rock-salt scandium monophosphide (Fm-3m)
functional: r²SCAN+rVV10
formation energy from the elements: -1.7 eV atom⁻¹
expt.: formation enthalpy = -343 kJ/mol, or -1.78 eV/atom (298 K, Knudsen effusion at 1767-2209 K)

Si: silicon with 2 Al and 1 As added, and 1 Si removed, in charge state +2, structure ebe12a
functional: r²SCAN
total energy change from the initial state: -0.56 eV

Si, doped with 10^20.3 cm⁻³ Ga, grown at 900 °C with 10^−2 bar of hydrogen, annealed at 675 °C
functional: HSE (25% exact exchange in Si, 33% in Ge) defect energies in mass action
log₁₀ of the hole density in cm⁻³: 20.30
chemical-potential supersaturation: 0.397 eV

LaRhGe3 (I4mm)
functional: r²SCAN
crystallographic density Dx: 7.68 g/cm^3
energy relative to competing phases: -55 meV/atom
E_coh: 5.00 eV atom⁻¹
total density of states (TDOS) at EF: 0.32 per eV per atom

lithium hexafluorohafnate (Li2HfF6) (P-31m)
functional: r²SCAN
theoretical minimum direct band gap: 8.41 eV

HfSnS4 (P-3m1)
functional: r²SCAN+rVV10
crystallographic density Dx: 5.18 g/cm^3
energy relative to competing phases: 0 meV/atom
E_coh: 4.91 eV atom⁻¹

HfPdPb (001) surface (P4/nmm)
functional: r²SCAN+rVV10
surface energy σ: 0.9 J/m²

BMe(OCH2CF3)(NMe2) at 250 °C
functional: B3LYP-D3(BJ) saddle energies with OrbMol vibrations in transition-state theory and a hole-coating simulation
log10 of the exposure required for full coverage of the hole, in Pa·s: 7.11